Simulation summary

DFT (LDA) predicts that KLaSe2 in P-3m1 has a hole conductivity effective mass (directional harmonic mean) of 0.621 mₑ. DD-r2SCANH predicts that SrSnS2 in R-3m (on the lattice of SrPbS2) has a calculated band gap Eg of 2.18 eV. rSCAN gives NaLiSnF6 in P312 (remark: doubtful: it includes the strain energy of another functional's geometry) an enthalpy of formation of -2.96 eV atom⁻¹. GW (G0W0 from PBEsol) predicts that Ca2Ti2SnO8 in C2/m has a calculated band gap Eg of 5.34 eV. PET-OMAD-S (machine-learned potential) predicts that Na3As in P63/mmc has a c44 of 10.24 GPa, a Poisson's ratio (Voigt–Reuss–Hill average) of 0.244, a speed of sound (longitudinal, polycrystalline) of 4.136 km s⁻¹, an aggregate shear-wave velocity VS of 2.407 km s⁻¹ and a θD from the mean sound velocity of 272.4 K. PET-MAD-S 1.6 (machine-learned potential) predicts that Cs2Li4PSb in Pmm2 has a mean atomic volume of 28.5 A^3/atom. PET-OMat-S (machine-learned potential) gives CdZn2Te3 in P3m1 (at 1.5 GPa) a lowest optical-branch frequency at the BZ center (negative for an imaginary mode) of 28.91 cm^-1. DFT (r2SCAN) predicts that Cd2SnO4 (cadmium stannate) in Pbam has an enthalpy of formation of -1.55 eV atom⁻¹. PET-OMat-S (machine-learned potential) gives Cd3Zn2Se2Te3 in R3m (+1.5% biaxial strain in the (0001) plane, other dimensions held) (remark: without LO-TO splitting) a highest-frequency Γ mode without LO–TO splitting of 199 cm^-1. DFT (r2SCAN) predicts that CaLi2Zn2 in I4/mmm has a lowest optical-branch frequency at the BZ center (negative for an imaginary mode) of -76.08 cm^-1. DFT (r2SCAN) gives YTi2Ga4 in I4/mmm an enthalpy of formation of -0.61 eV atom⁻¹. PET-OMat-S (machine-learned potential) gives Pt4Au in C2/m (remark: without LO-TO splitting) a highest-frequency Γ mode without LO–TO splitting of 175 cm^-1. DFT (r2SCAN) gives CsZnCuSe2 in Cmme a mean atomic volume of 27.7 A^3/atom. MACE-MPA-0 (machine-learned potential) gives WMoSiGe3 in Cm (-0.5% uniaxial strain along [100]) a mean atomic volume of 15.0 A^3/atom. rVV10 gives PtSe2Br6 in P-1 a mean atomic volume of 30.9 A^3/atom. DFT (r2SCAN) predicts that Ti2V2NiZn in I-4m2 has a density of states N(E) averaged over approximately EF ± 0.4 eV of 1.057 states/eV per atom and a frequency of the highest optical mode at Γ in the computed cell of 305.4 cm^-1. DFT (r2SCAN) predicts that Ni2CuZn5 in I4/mmm has a ρab (phonon-limited, 300 K) of 6.989 μΩ cm, a phonon-induced electrical resistivity in the c direction at 300 K of 6.258 μΩ cm, an electron-phonon coupling parameter of 0.284 and a mean free path le of conduction electrons at 300 K of 12.49 nm. PBEsol+DMFT gives Fe3GaZn2 in P6/mmm (on the lattice of Fe3GaSn2) a calculated band gap Eg of 0.00 eV. DFT-PBEsol gives CdGePAs in I2_12_12_1 a bulk modulus K of 67 GPa. DFT-PBEsol predicts that Ta4NiCo in I422 (+0.5% uniaxial strain along [001]) has a mean atomic volume of 15.2 A^3/atom. r2SCAN+rVV10 gives AgTlTe in Pnma (+0.8% biaxial strain in the (001) plane) a mean atomic volume of 27.8 A^3/atom. In the lab, unstrained AgTlTe (Pnma) shows a volume of 27.63 Å³/atom (diffraction). DFT-PBEsol gives CdCN2 (cadmium cyanamide) in R-3m a calculated direct gap Eg,dir of 2.389 eV. DFT-PBEsol predicts that SrZrF6 (strontium hexafluorozirconate) in Cmme has a total (electronic + ionic) dielectric constant of 11.6. DFT-PBEsol gives MgCu2SiO3Se in Cm a mean atomic volume of 14.0 A^3/atom.